Task: estimate the HSE06 result for LaNa$_{2}$CsCl$_{6}$ (R3) (remark: doubtful).
Answer: directionally averaged hole effective mass (harmonic mean) 2.865 m0

Task: estimate the r2SCAN result for Ga$_{3}$SbNAs$_{3}$ (Pmm2).
Answer: density ρ 5.512 g/cm³, mean nearest-neighbour (NN) spacing 2.344 Å, lattice parameter a 3.835 Å, unit cell dimension b 3.837 Å, unit-cell edge length c 11.66 Å and mean distance d$_{avg}$ of the 4 nearest atoms from the Sb site 2.759 Å

Q: What does HSE06+D3 give for SeO2 (Pmc21) (+3% uniaxial strain along [010], other dimensions held)?
A: The calculated bandgap is 5.23 eV.

Q: What does HSE06 give for AlIn$_{2}$ScN$_{4}$ (Cmmm) (under 6 GPa pressure)?
A: The calculated bandgap is 2.45 eV.

Task: estimate the SevenNet-l3i5 (machine-learned potential) result for Ta2O5 (Cmmm) (+1.6% biaxial strain in the (010) plane).
Answer: strain energy 10.52 meV atom⁻¹ and mean in-plane stress (negative in compression) 7.270 GPa

Q: What does rVV10 give for Tl2Ga2Se3Te (R3m)?
A: The cell volume per atom is 30.3 Å3/atom.

Experimentally, MnTe (hexagonal NiAs type, P63/mmc) has an ordered moment of 4.8 μB (for Mn, neutron diffraction).
Q: What does PBEsol+U give for MnTe (Cmc2$_{1}$)?
A: The highest spin moment of any atom is 4.447 μB.

Q: What does LDA give for AsO2 (Im-3m) (remark: without LO-TO splitting)?
A: The highest optical phonon frequency at Γ is 566 cm^-1.